Calculated properties

orthorhombic CuGeO3 by rVV10 (remark: not the ground state) → largest spin moment on one atom 0.646 μB
KNbS2 [P-6m2] by DFT (r2SCAN) → volume 20 Å³/atom; vs expt.: KNbS2 (P63/mmc): volume 19.65 Å³/atom (diffraction)
TlKHgTe [F-43m] by DFT (PBEsol) (remark: doubtful) → mean electronic relative permittivity 13.21, long-wavelength refractive index (mean over directions) 3.635
Mg3Zn3S4Se2 [P3m1] by HSEsol → calculated smallest direct gap 2.743 eV
RuGe2 [C2/m] by DFT (r2SCAN) → density of states within about 0.2 eV of the Fermi level 0.184 states/eV per atom
MnIr3 [P4/mmm], +2.25% biaxial strain in the (110) plane by DFT (PBEsol) (remark: not the ground state) → net magnetic moment 0.0 μB/atom
Pb2CdSn3S6 [C2/m] by PET-MAD-S 1.6 (machine-learned potential) → volume 25 Å³/atom
SnSiO4 [I-4], at 7.5 GPa by hybrid DFT (HSE06) → volume 13 Å³/atom
Ga4As2BiP [I-4] by PET-OMat-S (machine-learned potential) (remark: without LO-TO splitting) → highest zone-center phonon frequency 308 cm-1
CaAuBi [P63mc] by DFT (LDA) → density of states within about 0.2 eV of the Fermi level 0.163 states/eV per atom
AgAl3 [Pmmm] by DFT (PBEsol) (remark: doubtful) → mean Fermi velocity 11.43 10⁵ m/s
TiAl3-type Pd3In, +2.25% uniaxial strain along [110] by hybrid DFT (HSE06) → volume 16 Å³/atom
I2BrF [C2/m] by HSE06+D3(BJ) → bulk modulus 10 GPa
SiC2O4 [C2/c] by rev-vdW-DF2 → hole mass (harmonic mean over directions) 3.163 m_e
AgAlSnS4 [I-4] by WC (remark: doubtful: it includes the strain energy of another functional's geometry) → formation energy -0.6 eV/atom
BiSBr [P-1] by rVV10 → calculated band gap 1.1 eV; vs expt.: BiSBr (Pnma): band gap 1.95 eV (experimental value quoted from Springer Materials)
Hf3ZrO8 [P1] by vdW-DF (remark: doubtful: it includes the strain energy of another functional's geometry) → formation energy -3.7 eV/atom
HfTa2Ge2Si4 [C222] by r2SCAN+SOC → formation energy -0.4 eV/atom
Pb4MgS5 [R-3m], at 2 GPa by hybrid DFT (HSE06) → lowest optical phonon at the zone centre (negative if imaginary) 35.14 cm⁻¹
Ba4Sn3O10 [I4/mmm] by rigid-ion Morse (force field) → shear modulus (Hill average) 64.60 GPa, Young's modulus (Hill average) 165.5 GPa, elastic constant C11 229.3 GPa, elastic constant C12 78.96 GPa, elastic constant C13 75.01 GPa, elastic constant C33 218.2 GPa
Ca2ScO3Cl [P4/nmm] by DFT (PBEsol) → volume 15 Å³/atom
Zr2TiAu [P4/mmm], -0.8% biaxial strain in the (100) plane by DFT (r2SCAN) → lowest optical phonon at the zone centre (negative if imaginary) 89.43 cm⁻¹
TiTa2Si2 [P4/mbm] by BLYP → formation energy -0.5 eV/atom
Pt6AuAs [Fm-3m] by hybrid DFT (HSE06) → calculated band gap 0.0 eV